Calculated properties

Li2MgO3Pd (space group Pmmm) (temperature: 300) was studied in Boltzmann equation in PET-MAD, on a structure that the potential relaxed and DFT didn't, where its mean LTC at 300 K (phonon Boltzmann equation, machine-learned force field) equals 15.45 W m-1 K-1, its κL along the highest-κL direction (BTE, MLIP, 300 K) equals 27.85 W m-1 K-1, its Boltzmann-transport lattice thermal conductivity κl along the poorest-conducting direction at 300 K from a machine-learned force field equals 8.28 W m-1 K-1, its lattice thermal conductivity anisotropy ratio κ_max/κ_min at 300 K (BTE, machine-learned potential) equals 3.36, its mean phonon thermal conductivity κph at 300 K for isotopically pure material (Boltzmann transport, machine-learned force field) equals 16.02 W m-1 K-1 and its average phonon broadening relative to mode frequency at 300 K from the BTE with a machine-learning force field equals 1.8 %.
Within DFT (r2SCAN), Mg2CdF6 (space group P-31m) is found to have a pressure derivative of the highest zone-centre vibrational frequency of 7.42 cm⁻¹ per GPa, a mode Grüneisen parameter of the highest-frequency zone-center phonon of 1.39, a pressure derivative of the highest Raman-active phonon frequency of 7.42 cm⁻¹ per GPa, a lowest mode Grüneisen parameter among Γ-point phonons above 50 cm⁻¹ of -2.77, a bulk modulus B under hydrostatic conditions of 89 GPa and a frequency of the highest optical mode at q = 0 neglecting LO–TO splitting of 478 cm⁻¹.
Within DFT (r2SCAN), Mn2Sb2Sr (space group P-3m1) is found to have an E_form of -0.7 eV per atom.
Within r2SCAN+rVV10, Ca2N2Zn (space group I4/mmm) is found to have a modulus of rigidity of 50 GPa and a modulus of elasticity of 126 GPa.
Within DFT (r2SCAN), Cs3GaWO6 (space group C2) (no spin) is found to have an atomic volume of 24 Å³/atom.
HgIn2S4 (space group I-4) was studied in DD-r2SCANH with spin-orbit coupling, where its DD-r²SCANH direct–fundamental gap difference Eg,dir − Eg equals 0.00 eV.
H4Se8Ti3 (space group P-1) was studied in r2SCAN+D4, where its D_calc equals 3.93 g/cm³, its energy relative to the most stable decomposition products equals 36 meV/atom and its density of states at the Fermi level equals 0.09 per eV per atom.
Al4CrO5(OH)5 (space group Cmc21) was studied in r2SCAN+rVV10, where its atomic volume equals 8 Å³/atom.
Within DFT (r2SCAN), LaTaO4 (lanthanum orthotantalate) (space group C2/c) is found to have a frequency of the highest optical mode at q = 0 neglecting LO–TO splitting of 803 cm⁻¹, a Raman shift of the strongest line from 120 to 400 cm⁻¹ of 335 cm⁻¹, a Raman efficiency of the most intense line between 120 and 400 cm⁻¹ of 178.2 10⁻⁹ per cm and steradian, a total Raman efficiency S_tot in the 120–400 cm⁻¹ window without LO lines of 478.9 10⁻⁹ per cm and steradian and an area of the dominant Raman band in the 120–400 cm⁻¹ window normalised to the whole-spectrum area of 18 %. In experiments on LaTaO4 (P21/c), the highest zone-centre phonon is 832 cm⁻¹ (polycrystal, 97.5% dense, infrared reflectivity fit).
AuCsS (space group Cmcm) was studied in r2SCAN+rVV10, where its atomic volume equals 32 Å³/atom.
Within r2SCAN+rVV10, InHfBr3F2 (space group Cm) is found to have an atomic volume of 27 Å³/atom.
N6RaUV2 (space group P4/mmm) (temperature: 300) was studied in DFT (r2SCAN), where its directionally averaged lattice thermal conductivity κl at 300 K for a monoisotopic composition (Peierls–Boltzmann equation, r2SCAN) equals 5.34 W m-1 K-1, its r2SCAN average phonon linewidth-to-frequency ratio at 300 K equals 3.0 %, its coherence fraction κC/(κP + κC) at 300 K from r2SCAN BTE calculations equals 6 %, its relative weight of four-phonon processes in the scattering of heat-conducting phonons at 300 K (r2SCAN Boltzmann transport) equals 9 % and its thermal-conductivity-weighted median phonon mean free path at 300 K from r2SCAN BTE calculations equals 13.2 nm.